Simulation summary

| Formula | Space group | Case | Theory | Volume per atom [Å³/atom] | observed |
|---|---|---|---|---|---|
| MoRhCo | P21/m | - | MACE-MPA-0 (machine-learned potential) | 13.3 | - |
| HfNb3Pt8 | Immm | - | DFT (PBEsol) | 16.2 | - |
| Mo2WPt6Cu3 | Cmmm | - | DFT (r2SCAN) | 14.3 | - |
| C8H12O4 | P-1 | at 8 GPa | HSE06+D3(BJ) | 6.4 | C8H12O4 (P-1) at ambient pressure: volume 8.54 Å³/atom (298 K, diffraction) |
| CuAu-type CuGaS2 | - | - | MS0 | 18.5 | CuGaS2 (I-42d): volume 18.75 Å³/atom (diffraction) |
| Ti2VS2Se4 | P3m1 | - | r²SCAN+D3(BJ) | 21.1 | - |
| Pb2Cd4Se3Te3 | Cm | at 3 GPa | SevenNet-l3i5 (machine-learned potential) | 31.1 | - |
| Sr2PtAuGa12 | I4/mmm | - | r²SCAN+SOC | 19.7 | - |
| AuCu2Li | I-4m2 | (110) in-plane biaxial strain of +0.8% | DFT (r2SCAN) | 13.3 | - |
| Mn2PdAl3 | P4/mmm | FM ordering | DFT (PBEsol) | 13.1 | - |
| Sc4PdPt2Ga | R-3m | ε_[0001] = -1.5%, uniaxial | hybrid DFT (HSE06) | 18.0 | - |
| SrPbF6 | R-3 | - | PET-MAD-S 1.6 (machine-learned potential) | 13.6 | SrPbF6 (P42/mmc): volume 15.20 Å³/atom (diffraction) |
| Sc7Ni2Te2 | Imm2 | -1.5% uniaxial strain along [100] | DFT (PBEsol) | 20.7 | - |
| BaHfN2 | P4/nmm | - | PET-OMat-S (machine-learned potential) | 18.2 | - |
| ScIrNiGe2 | I-4m2 | - | DFT (PBEsol) | 15.6 | - |
| Co4Al3Ge | P4/mmm | at 10 GPa | DFT (PBEsol) | 10.9 | - |